DFT results

[r²SCAN] hexagonal molybdenum indium carbide Mo2In2C (P6_3/mmc), -1% biaxial strain in the (0001) plane: atomic volume = 16.4 Å^3/atom
[SCAN+rVV10] orthorhombic potassium cadmium germanide K2CdGe (Cmcm): atomic volume = 32.7 Å^3/atom
[CHGNet 0.3.0 (machine-learned potential)] hexagonal ZrO (P-62m), at 15 GPa: atomic volume = 11.9 Å^3/atom; vs experiment: ZrO (Fm-3m) at ambient pressure: volume 12.33 Å³/atom (diffraction)
[GGA-PBEsol] cubic PdZn7 intermetallic (Fm-3m): atomic volume = 13.8 Å^3/atom
[HSE03] rhombohedral YPt2NiGa4 intermetallic (R-3m): atomic volume = 16.5 Å^3/atom
[r2SCAN+rVV10] SnCd4Se4Te (R3m): atomic volume = 24.4 Å^3/atom
[DFT-LDA] tetragonal FePt6Pd intermetallic (P4/mmm): atomic volume = 14.2 Å^3/atom
[PET-MAD-S 1.6 (machine-learned potential)] trigonal PbMg7S6Se2 (P3m1): atomic volume = 24.9 Å^3/atom
[GGA-PBEsol] HgZn6S7 (R3m): atomic volume = 20.0 Å^3/atom
[r2SCAN+rVV10] monoclinic CrAsS4 (C2/m), started as C2/m (form 2): atomic volume = 19.0 Å^3/atom
[GGA-PBEsol] tetragonal gallium aluminum antimonide Ga5Al2Sb7 (I-4m2), +1.2% uniaxial strain along [001]: atomic volume = 28.9 Å^3/atom
[GGA-PBEsol] rhombohedral barium yttrium oxide Ba3Y4O9 (R3), +1% biaxial strain in the (10-10) plane: atomic volume = 16.9 Å^3/atom
[MACE-MPA-0 (machine-learned potential)] rhombohedral Cd7Se6Te (R3m): atomic volume = 31.2 Å^3/atom
[HISS] SrMg2Cd2 (I4/mmm): atomic volume = 28.1 Å^3/atom
[rVV10] triclinic C8H6N2O2Te4 (P-1), at 4 GPa (remark: doubtful: the cell isn't fully relaxed): atomic volume = 12.3 Å^3/atom
[r2SCAN+D3(BJ)] HfZrTaTe6 (R3): atomic volume = 29.2 Å^3/atom